Calculated properties

Calculations on NbScLu2 (space group Pmm2, orthorhombic) with PET-OMat-S (machine-learned potential) yield a shear modulus (VRH average) of 34.29 GPa, a Young's modulus E in the Hill approximation of 87.31 GPa, a Poisson's ratio νH in the Hill approximation of 0.273, a polycrystalline longitudinal sound velocity of 3.647 km s⁻¹, an isotropic aggregate VS of 2.037 km s⁻¹ and a Debye temperature (elastic) of 232.4 K. With PET-OMat-S+D3(BJ) (machine-learned potential), we obtain for WSnO5 (space group C2, monoclinic) a shear modulus (VRH average) of 70.11 GPa, a Young's modulus E in the Hill approximation of 178.1 GPa, a Poisson's ratio νH in the Hill approximation of 0.270, a polycrystalline longitudinal sound velocity of 5.457 km s⁻¹, an isotropic aggregate VS of 3.062 km s⁻¹ and a Debye temperature (elastic) of 441.5 K. Calculations on HfTaB2 (space group P4/mmm) with MACE-MPA-0 (machine-learned potential) yield a shear modulus (VRH average) of 139.0 GPa, a Young's modulus E in the Hill approximation of 345.1 GPa, an elastic constant C11 of 392.8 GPa, an elastic constant C12 of 210.5 GPa, an elastic constant C13 of 62.51 GPa and an elastic constant C33 of 543.3 GPa. With MACE-MPA-0 (machine-learned potential), we obtain for Sn2Pd3Ag3 (space group Pm, monoclinic) (remark: doubtful: it relaxed to a cell whose proportions differ from the given one's by over 8%) a shear modulus (VRH average) of 17.10 GPa, a Young's modulus E in the Hill approximation of 48.41 GPa, a Poisson's ratio νH in the Hill approximation of 0.416, a polycrystalline longitudinal sound velocity of 3.393 km s⁻¹, an isotropic aggregate VS of 1.289 km s⁻¹ and a Debye temperature (elastic) of 166.9 K. Calculations on Zn4SeO7 (space group F-43m, cubic) with PET-MAD-S 1.6 (machine-learned potential) yield a shear modulus (VRH average) of 30.99 GPa, a Young's modulus E in the Hill approximation of 86.41 GPa, an elastic constant C11 of 152.8 GPa, an elastic constant C12 of 128.2 GPa, an elastic constant C44 of 56.44 GPa and a Poisson's ratio νH in the Hill approximation of 0.394. With MACE-MPA-0 (machine-learned potential), we obtain for NbCsO3 (space group P4mm, tetragonal) a shear modulus (VRH average) of 19.66 GPa, a Young's modulus E in the Hill approximation of 52.90 GPa, a relative energy E_rel (reference: Amm2 structure) of -48.59 meV atom⁻¹ and a Poisson's ratio νH in the Hill approximation of 0.346. In the lab, Na (Im-3m) shows a shear modulus of 2.52 GPa (bcc), a Young's modulus of 3.9 GPa (polycrystal, 295 K, nanoindentation), a C11 of 7.32 GPa (single crystal, 298 K), a C12 of 6.22 GPa (cubic, single crystal, 299 K), a C44 of 4.19 GPa (single crystal, 299 K, low reliability) and a Poisson's ratio of 0.34. With SevenNet-0 (machine-learned potential), we obtain for body-centered cubic Na a shear modulus (VRH average) of 2.20 GPa, a Young's modulus E in the Hill approximation of 5.97 GPa, an elastic constant C11 of 7.78 GPa, an elastic constant C12 of 6.43 GPa, an elastic constant C44 of 4.58 GPa and a Poisson's ratio νH in the Hill approximation of 0.355. Calculations on MnVC (space group I-4m2, tetragonal) with PET-OMat-S (machine-learned potential) yield a shear modulus (VRH average) of 79.92 GPa, a Young's modulus E in the Hill approximation of 197.5 GPa, an elastic constant C11 of 379.6 GPa, an elastic constant C12 of 72.59 GPa, an elastic constant C13 of 42.26 GPa and an elastic constant C33 of 155.9 GPa. With LAK, we obtain for HgKCl3 (space group Pm-3m, cubic) a shear modulus (VRH average) of 9.35 GPa, a Young's modulus E in the Hill approximation of 25.65 GPa, an elastic constant C11 of 54.14 GPa, an elastic constant C12 of 22.63 GPa and an elastic constant C44 of 6.50 GPa. With PET-OMat-S (machine-learned potential), we obtain for ZnAu3 (space group Pm-3m, cubic) a shear modulus (VRH average) of 17.16 GPa, a Young's modulus E in the Hill approximation of 49.24 GPa, an elastic constant C11 of 137.1 GPa, an elastic constant C12 of 119.7 GPa, an elastic constant C44 of 26.90 GPa and a Poisson's ratio νH in the Hill approximation of 0.435. When ZnS (F-43m) is measured, the shear modulus is 31.5 GPa (sphalerite, 298 K, isotropic average), the Young's modulus is 74 GPa (polycrystal, standard CVD), the C11 is 104.6 GPa (single crystal, 300 K), the C12 is 65.3 GPa (cubic, 293 K), the C44 is 44.83 GPa (cubic, single crystal, 300 K, ultrasonic) and the Poisson's ratio is 0.32 (polycrystal, 293 K, multispectral grade). Calculations on zinc-blende ZnS (space group F-43m, cubic) with PET-OMat-S+D3(BJ) (machine-learned potential) yield a shear modulus (VRH average) of 33.10 GPa, a Young's modulus E in the Hill approximation of 86.77 GPa, an elastic constant C11 of 102.5 GPa, an elastic constant C12 of 63.36 GPa, an elastic constant C44 of 47.02 GPa and a Poisson's ratio νH in the Hill approximation of 0.311. With Stillinger-Weber (force field), we obtain for Hg2SSe (space group P63mc) a shear modulus (VRH average) of 21.30 GPa, a Young's modulus E in the Hill approximation of 57.09 GPa, an elastic constant C11 of 89.75 GPa, an elastic constant C12 of 46.87 GPa, an elastic constant C13 of 42.13 GPa and an elastic constant C33 of 93.58 GPa. Calculations on Sr2CaTi2O7 (space group I4mm) with rigid-ion Morse (force field) yield a shear modulus (VRH average) of 70.02 GPa, a Young's modulus E in the Hill approximation of 180.4 GPa, an elastic constant C11 of 223.4 GPa, an elastic constant C12 of 95.31 GPa, an elastic constant C13 of 104.0 GPa and an elastic constant C33 of 225.2 GPa. Calculations on ZrHfGe2Si2 (space group C2) with MACE-MPA-0 (machine-learned potential) yield a shear modulus (VRH average) of 81.19 GPa, a Young's modulus E in the Hill approximation of 200.7 GPa, a Poisson's ratio νH in the Hill approximation of 0.236, a polycrystalline longitudinal sound velocity of 5.544 km s⁻¹, an isotropic aggregate VS of 3.259 km s⁻¹ and a Debye temperature (elastic) of 417.8 K. Calculations on In5AlN4P2 (space group Cm) with PBE (remark: doubtful) yield a shear modulus (VRH average) of 43.92 GPa, a Young's modulus E in the Hill approximation of 114.0 GPa, a Poisson's ratio νH in the Hill approximation of 0.298, a Vickers hardness predicted by an empirical model of 6.632 GPa, a polycrystalline longitudinal sound velocity of 5.273 km s⁻¹ and an isotropic aggregate VS of 2.829 km s⁻¹. With MACE-MPA-0 (machine-learned potential), we obtain for NaSb (space group P4/mmm) a shear modulus (VRH average) of 16.19 GPa, a Young's modulus E in the Hill approximation of 42.10 GPa, an elastic constant C11 of 67.09 GPa, an elastic constant C12 of 24.89 GPa, an elastic constant C13 of 16.55 GPa and an elastic constant C33 of 66.08 GPa. Calculations on Al2InYN4 (space group C2/m, monoclinic) with PBEsol yield a shear modulus (VRH average) of 121.6 GPa, a Young's modulus E in the Hill approximation of 304.0 GPa, a Poisson's ratio νH in the Hill approximation of 0.250, a polycrystalline longitudinal sound velocity of 7.793 km s⁻¹ and an isotropic aggregate VS of 4.498 km s⁻¹. Calculations on In2PAs (space group P3m1, trigonal) with GFN1-xTB (tight binding) yield a shear modulus (VRH average) of 19.69 GPa, a Young's modulus E in the Hill approximation of 53.27 GPa, an elastic constant C11 of 88.47 GPa, an elastic constant C12 of 48.53 GPa, an elastic constant C13 of 40.45 GPa and an elastic constant C33 of 109.1 GPa. With SevenNet-l3i5 (machine-learned potential), we obtain for Cd2SeTe (space group P-4m2, tetragonal) a shear modulus (VRH average) of 12.38 GPa, a Young's modulus E in the Hill approximation of 33.42 GPa, a relative energy E_rel (reference: P3m1 structure) of -7.48 meV atom⁻¹, a Poisson's ratio νH in the Hill approximation of 0.350, a polycrystalline longitudinal sound velocity of 3.144 km s⁻¹ and an isotropic aggregate VS of 1.512 km s⁻¹. With MACE-MPA-0 (machine-learned potential), we obtain for Cd4TiCaSb4 (space group P2/m, monoclinic) a shear modulus (VRH average) of 12.04 GPa and a Young's modulus E in the Hill approximation of 33.03 GPa. Calculations on HgSiNSb (space group P3m1, trigonal) with MACE-MPA-0 (machine-learned potential) yield a shear modulus (VRH average) of 11.52 GPa, a Young's modulus E in the Hill approximation of 32.59 GPa, an elastic constant C11 of 85.52 GPa, an elastic constant C12 of 47.17 GPa, an elastic constant C13 of 45.20 GPa and an elastic constant C33 of 138.4 GPa. Calculations on In6AlBN8 (space group P-42m) with GFN1-xTB (tight binding) yield a shear modulus (VRH average) of 37.50 GPa, a Young's modulus E in the Hill approximation of 99.20 GPa, an elastic constant C11 of 130.9 GPa, an elastic constant C12 of 71.02 GPa, an elastic constant C13 of 75.01 GPa and an elastic constant C33 of 134.8 GPa. As measured, NiFeCo (fcc, Fm-3m) has a shear modulus of 62.1 GPa and a Young's modulus of 162.3 GPa (tensile test). Calculations on NiFeCo (space group P3m1, trigonal) with MACE-MPA-0 (machine-learned potential) yield a shear modulus (VRH average) of 65.62 GPa, a Young's modulus E in the Hill approximation of 173.5 GPa, an elastic constant C11 of 278.2 GPa, an elastic constant C12 of 114.2 GPa, an elastic constant C13 of 92.31 GPa and an elastic constant C33 of 309.8 GPa. With PET-OMAD-S (machine-learned potential), we obtain for SnGeS4 (space group I-4, tetragonal) a shear modulus (VRH average) of 9.97 GPa, a Young's modulus E in the Hill approximation of 24.91 GPa, an elastic constant C11 of 30.67 GPa, an elastic constant C12 of 0.24 GPa, an elastic constant C13 of 18.42 GPa and an elastic constant C33 of 31.46 GPa.